formula	space group	case	theory	remark	cell volume per atom [Å^3/atom]	expt.
Mo13Nb3	Amm2, No. 38	-0.8% biaxial strain in the (001) plane	CHGNet 0.3.0 (machine-learned potential)	-	16.2	-
MgMoN2	P6_3/mmc, No. 194	-0.5% uniaxial strain along [11-20]	CHGNet 0.3.0+D3(BJ) (machine-learned potential)	-	9.6	unstrained MgMoN2 (P63/mmc): volume = 9.68 Å³/atom (298 K, diffraction)
hexagonal HgO	-	-1% uniaxial strain along [11-20]	r²SCAN+D3(BJ)	-	16.2	unstrained HgO (Imm2): volume = 16.13 Å³/atom (diffraction)
Ta3VMn4Co8	Pm-3m	-	PBEsol	-	12.4	-
Co2PtFe4	I4mm	-	r2SCAN	-	12.1	-
TaTe2	R3m, No. 160	at 6 GPa	HSE06+D3(BJ)	-	22.6	TaTe2 (C2/m) at ambient pressure: volume = 26.32 Å³/atom (diffraction)
LaFCl2	R3m	-	PBEsol+D3	doubtful: it relaxed to a cell whose proportions differ from the given one's by over 8%	22.0	-
ceria (CeO2)	-	-	PBEsol	-	13.1	volume = 13.19 Å³/atom (295 K, diffraction)